crystal; space group; case; theory; volume per atom [A^3/atom]; measured
TaSiC2; R3m; -; PBEsol; 12; -
lithium selenide (Li₂Se); Fm3̄m; at 4 GPa; PBEsol; 16; Li2Se (Fm-3m) at ambient pressure: volume = 18.05 Å³/atom (diffraction)